Computed values

formula, space group, case, method, remark, result, experiment
SrCaCd2Sn2 intermetallic, #156, in the unit cell of SrCaZn2Sn2, r2SCAN, doubtful: it relaxed to a cell whose proportions differ from the given one's by over 8%, density of states within about 0.2 eV of the Fermi level 0.316 states/eV per atom, -
Ca2ZnGa intermetallic, #225, -, HSE06, -, formation energy -0.32 eV/atom, -
Ta2W3Ni intermetallic, #166, -, mBEEF, -, theoretical band gap 0.00 eV, -
AlGa11, Cm, -, PET-OMAD-S (machine-learned potential), -, volume 21.5 Å³/atom, -
As4S5, P21/m, -, MS0, doubtful: it includes the strain energy of another functional's geometry, formation energy -0.14 eV/atom, -
zinc-blende InP, F-43m, -0.75% biaxial strain in the (110) plane, r2SCAN, -, volume 25.5 Å³/atom, unstrained InP (F-43m): volume = 25.41 Å³/atom (diffraction)
potassium thallium tantalum oxide (KTl2TaO4), #8, "(001)-plane biaxial strain: -1.5%, cell clamped out of plane", r2SCAN, without LO-TO splitting, highest zone-center phonon frequency 853 cm-1, -
titanium molybdenum nitride (Ti3Mo3N4), #99, -, HSE06, -, theoretical band gap 0.00 eV, -